{"formula": "C49 Si2Zr", "xc": "SCAN", "unit-cell edge length a [Å]": 3.690, "unit-cell edge length b [Å]": 14.841, "c lattice constant [Å]": 3.658, "expt.": "a = 3.697, b = 14.74, c = 3.666 Å (powder, Debye-Scherrer X-ray diffraction, on the paper's own axes)"}
{"formula": "C2K2MgO6", "sg": "R-3m", "xc": "HSE06", "rigidity modulus μ of the isotropic aggregate [GPa]": 28.6, "tensile modulus (isotropic) [GPa]": 73.3, "isotropic Poisson's ratio": 0.280, "elastic stiffness coefficient c11 [GPa]": 162, "elastic stiffness coefficient c12 [GPa]": 52.3, "elastic stiffness coefficient c13 [GPa]": 23.8}
{"formula": "Ni3S4", "sg": "Fd-3m", "case": "on the r2SCAN structure", "xc": "RPA", "cohesive energy [eV/atom]": 3.78}
{"formula": "layered perovskite O4RuSr2", "sg": "I4/mmm", "xc": "r2SCANh", "theoretical min. direct gap [eV]": 1.06}